Simulation summary

Formula & Space group & Case & Functional & Volume [Å^3/atom] & experiment \\
\hline
Sc$_{4}$CoAu$_{2}$Ga & R-3m & - & PET-OMat-S (machine-learned potential) & 19 & - \\
Y2Sc3Ga2N7 & I4mm & - & GGA-PBEsol & 12 & - \\
MgZnAl4Se8 & R3m & - & r2SCAN meta-GGA & 22 & - \\
C$_{6}$H$_{5}$I$_{2}$N & P2$_{1}$2$_{1}$2$_{1}$ & -1% biaxial strain in the (010) plane & rVV10 & 14 & unstrained C6H5I2N (P212121): volume 14.58 Å³/atom (200 K, diffraction) \\
MgGeO3 & R3 & R3 order with 62% unlike pairs & r2SCAN meta-GGA & 10 & MgGeO3 (C2/c): volume 10.88 Å³/atom (293 K, diffraction) \\
Ti$_{4}$FeCo$_{3}$ & P4/mmm & - & SevenNet-0 (machine-learned potential) & 13 & - \\
Mg$_{2}$Cd$_{2}$S$_{2}$SeTe & Amm2 & - & r2SCAN meta-GGA & 27 & - \\
Ti$_{2}$Pt$_{6}$B & Fm-3m & - & MACE-MPA-0 (machine-learned potential) & 15 & - \\